First-principles data

Task: estimate the DFT (PBEsol) result for HfTiCN [P4/mmm, No. 123].
Answer: a 3.152 Å, length of lattice vector c 4.369 Å, mass per unit volume 9.657 g/cm³, average distance from each atom to its closest neighbor 2.184 Å and minimum interatomic distance 2.184 Å

Q: What does MACE-MPA-0+D3(BJ) (machine-learned potential) give for a substitutional Ag impurity at the Cu site (AgCu) in CuP2 [P21/c, No. 14] (1 out of 8)?
A: The substitution energy is 0.5 eV.

Task: estimate the DFT (PBEsol) result for CaSr [P4/mmm, No. 123] (remark: doubtful: it includes the strain energy of another functional's geometry).
Answer: ΔEf 0.0 eV/atom

Task: estimate the DFT (PBEsol) result for the (100) surface plane of NiCoSi4 [P4/nmm, No. 129] (5.6 Å thick layer).
Answer: surface energy per unit area 1.8 J/m²

Task: estimate the DFT (PBE) result for the (110) surface plane of SnInNi2 [Fm-3m, No. 225] (9.0 Å thick layer).
Answer: density of states within about 0.2 eV of the Fermi energy 0.589 states/eV per atom

Q: What does WC give for L12 Fe3Pt [Pm-3m]?
A: The magnetization M is 1.9 Bohr magnetons per atom.
Measurements on Fe0.75Pt0.25 (alloy, Fm-3m) find a saturation moment per atom of 2.02 μB (experiment).

Task: estimate the r2SCAN meta-GGA result for the (100) surface plane of Pb2SSe [P4/nmm, No. 129] (4.2 Å thick layer).
Answer: average distance from each atom to its closest neighbor 2.772 Å, film thickness t from the outermost nuclear positions 2.190 Å and minimum interatomic distance 2.724 Å

Task: estimate the HSE06+D3(BJ) result for monoclinic HfO2 [P21/c].
Answer: theoretical Eg 5.6 eV
As measured, HfO2 (P21/c) has a band gap of 5.7 eV (monoclinic).

Task: estimate the HSE06@PBE result for a (10-10)-oriented slab of CdO (approximately 12 Å thick).
Answer: electron affinity χ 5.6 eV

Q: What does SevenNet-l3i5 (machine-learned potential) give for the neutral Ti self-interstitial (Ti_i) in TiSiC2 [P3m1, No. 156] (36-atom supercell, referenced to the pure elements)?
A: The formation energy is -1.4 eV.

Task: estimate the r2SCAN meta-GGA result for the (110) surface plane of Ru2TaTi [P4/mmm, No. 123] (6.5 Å thick layer).
Answer: work function 4.6 eV

Q: What does DFT (PBE) give for the (001) surface plane of B20 AlPt [P213, No. 198] (7.3 Å thick layer) (remark: doubtful: it includes the strain energy of another functional's geometry)?
A: The surface energy per unit area is 1.4 J/m².

Task: estimate the DFT (PBEsol) result for the (101) surface plane of Co2B [I4/mcm, No. 140] (4.8 Å thick layer).
Answer: density of states within about 0.2 eV of the Fermi energy 1.252 states/eV per atom, spin polarisation near the Fermi level -66.23 % and largest single-site spin moment (m_max) 1.162 μB

Task: estimate the DFT-LDA result for Cd5S4Se [Imm2, No. 44] (remark: doubtful: it includes the strain energy of another functional's geometry).
Answer: ΔEf -0.6 eV/atom

Q: What does DFT (PBEsol) give for hexagonal MgRbF3?
A: The theoretical width of the largest electronic gap close to EF is 6.854 eV and the theoretical electronic gap between occupied and empty levels is 6.854 eV.

Q: What does PBE+D3(BJ) give for neutral antisite Se on the S sublattice (SeS) in W2SSe3 [P3m1, No. 156] (cell size N_atoms = 24)?
A: The average outward breathing displacement of the defect's nearest neighbours is 0.028 Å and the greatest distance moved by any host atom is 0.028 Å.